Calculated properties

- scandium indium nitride (ScInN₂) (Pmmm): HSE06 computed energy gap 2.28 eV
- Sc-La-Zn compound ScLa₂Zn₃ (P4/mmm): PBEsol (remark: without LO-TO splitting) highest-frequency Γ mode without LO–TO splitting 194 1/cm
- Ti₄SiSn (C2/m): PET-OMAD-S (machine-learned potential) atomic volume 16.4 Å³ per atom
- Sc-Pt-Ag compound ScPt₂Ag (P4/mmm): PBEsol computed energy gap 0.00 eV
- ZrOHI (R-3m): TASK computed energy gap 2.76 eV
- In₄BSb₅ (R3m): HSE06 mean density of states in a window of roughly ±0.2 eV centred on EF 0.048 states/eV per atom
- IrPSe (P2₁3): LDA orientationally averaged effective hole mass (harmonic average) 0.462 m0, modulus of rigidity (Hill average) 123.6 GPa, aggregate Young's modulus Y (VRH) 308.2 GPa, single-crystal elastic constant C11 425.1 GPa, single-crystal elastic constant C12 91.78 GPa
- RuPtGa2 (P4/mmm): PET-OMat-S (machine-learned potential) atomic volume 14.4 Å³ per atom
- lead selenide (PbSe) (P4/nmm): rVV10 lowest ω_opt(Γ) (< 0 if imaginary) 46.28 1/cm
- Mg-Rh compound MgRh₅ (P-62m): r2SCAN (remark: without LO-TO splitting) highest-frequency Γ mode without LO–TO splitting 316 1/cm
- Rb₂ZrClI₃Br₂ (Cm): PET-MAD-S 1.6 (machine-learned potential) atomic volume 38.5 Å³ per atom
- Ge4SnSSe4 (R3m), +1.5% uniaxial strain along [1-100]: PBEsol atomic volume 22.4 Å³ per atom
- RbCaSbI₆ (P312), +1.5% (0001) biaxial strain: HSE06 atomic volume 50.1 Å³ per atom
- Rb3NaAuICl2 (Pm), +0.75% shear strain between [100] and [010]: HSE06 lowest ω_opt(Γ) (< 0 if imaginary) 26.51 1/cm
- HBr phase III, at a pressure of 1.5 GPa: optB86b-vdW lowest ω_opt(Γ) (< 0 if imaginary) 59.83 1/cm
- Ga₂AlB₃N₂As₄ (Cm): r2SCAN formation energy from the elements -0.19 eV/atom
- Zr4Nb4SnGe3 (Amm2): rVV10 (remark: doubtful: it includes the strain energy of another functional's geometry) mixing energy relative to ZrNbSn and ZrNbGe in the I4/mmm structure 20.68 meV/atom
- Cd2HgS2Te (P3m1): PBEsol B0 52 GPa
- scandium titanium oxide (ScTiO) (P4/nmm): rVV10 B0 147 GPa
- Be₂STe (I-42d), +3.6% biaxial strain in (001), no Poisson relaxation: DD-RSH-CAM computed energy gap 3.23 eV
- calcium cadmium bismuth antimonide (Ca₃Cd₆BiSb₂) (C2/m): r2SCAN (remark: without LO-TO splitting) highest-frequency Γ mode without LO–TO splitting 208 1/cm
- aluminum antimonide (AlSb) (P4₂/mnm), constrained to the GaSb lattice: TASK computed energy gap 1.79 eV [measured: unstrained AlSb (F-43m): band gap = 1.63 eV (300 K, bulk)]
- hcp Pb, C2/m before relaxation: HSE06 computed energy gap 0.00 eV [measured: Pb (Fm-3m): band gap = 0 eV (a metal, no gap)]
- InSbS₄ (P2/m): HSE06+D3 lowest ω_opt(Γ) (< 0 if imaginary) 73.10 1/cm